Computed values

Q: What does rev-vdW-DF2 give for a sheet of GeC (two layers, parallel, C over Ge)?
A: The unit cell dimension a is 3.230 Å, the average nearest-neighbor distance is 1.865 Å, the distance between the outermost atomic planes is 3.510 Å and the center-to-center interlayer distance is 3.502 Å.

Q: What does PBE+D3(BJ) give for a sheet of NbSSe (two layers, parallel, Se over a hollow)?
A: The unit cell dimension a is 3.364 Å, the average nearest-neighbor distance is 2.507 Å, the distance between the outermost atomic planes is 9.312 Å and the center-to-center interlayer distance is 6.066 Å.

Task: estimate the PBE+D3(BJ) result for a 2D sheet of Bi1 Sb1 Se2 Te1 (bilayer, parallel stacking, Se over Te).
Answer: unit cell dimension a 4.155 Å, average nearest-neighbor distance 2.903 Å, distance between the outermost atomic planes 16.86 Å and center-to-center interlayer distance 9.639 Å

Task: estimate the rev-vdW-DF2 result for a 2D sheet of Ge1 Sb2 Te4 (parallel bilayer, Te-on-Te stacking).
Answer: unit cell dimension a 4.237 Å, average nearest-neighbor distance 2.982 Å, distance between the outermost atomic planes 26.17 Å and center-to-center interlayer distance 15.03 Å

Task: estimate the PBE+D3(BJ) result for WS2 in P63/mmc.
Answer: unit cell dimension a 3.154 Å, c lattice constant 12.14 Å, density ρ 7.873 g/cc, average nearest-neighbor distance 2.407 Å and mean interatomic distance between sulfur and its 3 nearest neighbouring atoms 2.407 Å
In the lab, it shows a = 3.18 Å (tungstenite) and a density of 7.5 g/cm³ (C7).

Task: estimate the GGA-PBE result for ScVSi2 in Pmn21.
Answer: unit cell dimension a 3.623 Å, lattice constant b 6.758 Å, c lattice constant 5.058 Å, density ρ 4.079 g/cc, average nearest-neighbor distance 2.490 Å and mean interatomic distance between vanadium and its 7 nearest neighbouring atoms 2.573 Å

Q: What does PBE+D3(BJ) give for Janus SnSSe in P3m1?
A: The unit cell dimension a is 3.754 Å, the c lattice constant is 5.910 Å, the density ρ is 5.288 g/cc, the average nearest-neighbor distance is 2.643 Å and the mean interatomic distance between selenium and its 3 nearest neighbouring atoms is 2.699 Å.

Task: estimate the GGA-PBEsol result for ordered In$_{0.5}$Ga$_{0.5}$S in Pmn2$_1$.
Answer: unit cell dimension a 3.797 Å, lattice constant b 10.20 Å, c lattice constant 4.358 Å, density ρ 4.891 g/cc, average nearest-neighbor distance 2.432 Å and mean interatomic distance between sulfur and its 3 nearest neighbouring atoms 2.462 Å

Q: What does PBE+D3(BJ) give for ordered MoS$_{1.5}$Se$_{0.5}$ in P3m1?
A: The unit cell dimension a is 3.179 Å, the c lattice constant is 12.23 Å, the density ρ is 5.694 g/cc, the average nearest-neighbor distance is 2.421 Å and the mean interatomic distance between molybdenum and its 6 nearest neighbouring atoms is 2.432 Å.

Q: What does r²SCAN give for ordered WGe$_{0.25}$Si$_{1.75}$ in Imm2?
A: The unit cell dimension a is 4.565 Å, the lattice constant b is 9.133 Å, the c lattice constant is 7.849 Å, the density ρ is 10.20 g/cc, the average nearest-neighbor distance is 2.584 Å and the mean interatomic distance between tungsten and its 10 nearest neighbouring atoms is 2.625 Å.

Task: estimate the PBE+D3(BJ) result for a 2D sheet of In1 S1 (parallel bilayer, S-on-S stacking).
Answer: unit cell dimension a 3.868 Å, average nearest-neighbor distance 2.534 Å, distance between the outermost atomic planes 13.99 Å and center-to-center interlayer distance 8.799 Å

Task: estimate the PBE+D3(BJ) result for a 2D sheet of As1 Sb1 Se2 Te1 (bilayer, one layer rotated by 180°, Se directly above As).
Answer: unit cell dimension a 3.955 Å, average nearest-neighbor distance 2.770 Å, distance between the outermost atomic planes 16.54 Å and center-to-center interlayer distance 9.591 Å

Task: estimate the r²SCAN result for Ge2 Mo1 Ti1 in P$\bar{6}$m2.
Answer: unit cell dimension a 3.041 Å, c lattice constant 7.947 Å, density ρ 7.543 g/cc, average nearest-neighbor distance 2.631 Å and mean interatomic distance between germanium and its 12 nearest neighbouring atoms 2.846 Å

Task: estimate the rVV10 result for a 2D sheet of Ga1 Ge1 Sb1 Te4 (parallel bilayer, Te-on-Te stacking).
Answer: unit cell dimension a 4.147 Å, average nearest-neighbor distance 2.908 Å, distance between the outermost atomic planes 25.94 Å and center-to-center interlayer distance 14.76 Å

Task: estimate the GGA-PBE result for W2SiGe in Pmm2.
Answer: unit cell dimension a 3.177 Å, lattice constant b 3.562 Å, c lattice constant 5.519 Å, density ρ 12.45 g/cc, average nearest-neighbor distance 2.544 Å and mean interatomic distance between tungsten and its 6 nearest neighbouring atoms 2.559 Å

Task: estimate the rev-vdW-DF2 result for Mn1 S1 Se1 in P2/m.
Answer: unit cell dimension a 5.635 Å, lattice constant b 3.346 Å, c lattice constant 5.885 Å, density ρ 4.968 g/cc, average nearest-neighbor distance 2.365 Å and cell angle beta (conventional cell) 90.58 degrees

Q: What does rVV10 give for a 2D sheet of Bi1 Sb1 Sn1 Te4?
A: The unit cell dimension a is 4.439 Å, the average nearest-neighbor distance is 3.131 Å and the distance between the outermost atomic planes is 11.38 Å.

Task: estimate the GGA-PBEsol result for B4 W1 in Immm.
Answer: unit cell dimension a 2.957 Å, lattice constant b 4.952 Å, c lattice constant 5.773 Å, density ρ 8.921 g/cc, average nearest-neighbor distance 1.872 Å and mean interatomic distance between tungsten and its 12 nearest neighbouring atoms 2.275 Å
As measured, B4 W1 (P63/mmc) has a density of 10.158 g/cm³.

Q: What does r²SCAN give for a sheet of Tl2O?
A: The unit cell dimension a is 3.523 Å, the average nearest-neighbor distance is 2.540 Å and the distance between the outermost atomic planes is 3.042 Å.

Task: estimate the GGA-PBE result for B2 Co1 Fe1 in Pmn2$_1$.
Answer: unit cell dimension a 2.991 Å, lattice constant b 5.314 Å, c lattice constant 3.960 Å, density ρ 7.196 g/cc, average nearest-neighbor distance 1.960 Å and mean interatomic distance between cobalt and its 7 nearest neighbouring atoms 2.112 Å

Q: What does rev-vdW-DF2 give for ordered GeS$_{0.25}$Se$_{0.5}$Te$_{0.25}$ in Pm?
A: The unit cell dimension a is 4.463 Å, the lattice constant b is 3.920 Å, the c lattice constant is 11.10 Å, the density ρ is 5.199 g/cc, the average nearest-neighbor distance is 2.556 Å and the cell angle beta (conventional cell) is 90.44 degrees.

Task: estimate the r²SCAN result for WAlB in Cmcm.
Answer: unit cell dimension a 3.202 Å, lattice constant b 13.92 Å, c lattice constant 3.106 Å, density ρ 10.64 g/cc, average nearest-neighbor distance 2.163 Å and average Al nearest-neighbor distance 2.303 Å
Experiment gives it a = 3.202, b = 13.906, c = 3.102 Å (single crystal, 293 K, single-crystal diffraction, on the paper's own axes).

Q: What does GGA-PBEsol give for ordered Mg$_{0.5}$Cd$_{0.5}$Te in P$\bar{4}$m2?
A: The unit cell dimension a is 4.581 Å, the c lattice constant is 6.441 Å, the density ρ is 4.815 g/cc, the average nearest-neighbor distance is 2.793 Å and the mean interatomic distance between cadmium and its 4 nearest neighbouring atoms is 2.814 Å.

Q: What does LDA give for Ta3Sn in Pm-3n?
A: The unit cell dimension a is 5.228 Å, the density ρ is 15.38 g/cc, the average nearest-neighbor distance is 2.691 Å and the mean interatomic distance between tin and its 12 nearest neighbouring atoms is 2.923 Å.
Experiment gives Ta3Sn (Pm-3n) a = 5.278 Å (beta-W type, polycrystal, X-ray diffraction).

Task: estimate the GGA-PBE result for Cr3Si-type Nb$_3$Sb.
Answer: unit cell dimension a 5.293 Å, density ρ 8.972 g/cc, average nearest-neighbor distance 2.724 Å and mean interatomic distance between niobium and its 14 nearest neighbouring atoms 3.075 Å
As measured, it has a = 5.262 Å (A15) and a density of 9.126 g/cm³ (β-W).

Q: What does GGA-PBEsol give for half-Heusler NiZnSb?
A: The unit cell dimension a is 5.856 Å, the density ρ is 8.131 g/cc, the average nearest-neighbor distance is 2.536 Å and the mean interatomic distance between nickel and its 8 nearest neighbouring atoms is 2.536 Å.

Q: What does GGA-PBEsol give for B2 Cd1 Li1 in P$\bar{3}$m1 (2/2 SL) (remark: doubtful)?
A: The unit cell dimension a is 4.153 Å and the mean interatomic distance between lithium and its 3 nearest neighbouring atoms is 2.400 Å.

Task: estimate the GGA-PBEsol result for Cu2ZnSnS4 in I-4.
Answer: unit cell dimension a 5.376 Å, c lattice constant 10.76 Å, density ρ 4.692 g/cc, average nearest-neighbor distance 2.302 Å and mean interatomic distance between sulfur and its 4 nearest neighbouring atoms 2.331 Å
In experiments on Cu2ZnSnS4 (I-4), a = 5.427, c = 10.848 Å (kesterite, X-ray diffraction) and the density is 4.6 g/cm³ (tetragonal).

Task: estimate the rev-vdW-DF2 result for a 2D sheet of Nb1 S2.
Answer: unit cell dimension a 3.325 Å, average nearest-neighbor distance 2.477 Å and distance between the outermost atomic planes 3.132 Å

Q: What does GGA-PBE give for As2 Co1 Ni1 in P$\bar{3}$m1?
A: The unit cell dimension a is 3.608 Å, the c lattice constant is 5.015 Å, the density ρ is 7.856 g/cc, the average nearest-neighbor distance is 2.419 Å and the mean interatomic distance between arsenic and its 6 nearest neighbouring atoms is 2.432 Å.

Task: estimate the PBE+D3(BJ) result for a sheet of ZrSSe (two layers, turned 180°, S over Zr).
Answer: unit cell dimension a 3.689 Å, average nearest-neighbor distance 2.598 Å, distance between the outermost atomic planes 9.042 Å and center-to-center interlayer distance 5.990 Å

Task: estimate the PBE+D3(BJ) result for a sheet of InGaSSe (two layers, parallel, S over a hollow).
Answer: unit cell dimension a 3.820 Å, average nearest-neighbor distance 2.508 Å, distance between the outermost atomic planes 13.04 Å and center-to-center interlayer distance 8.023 Å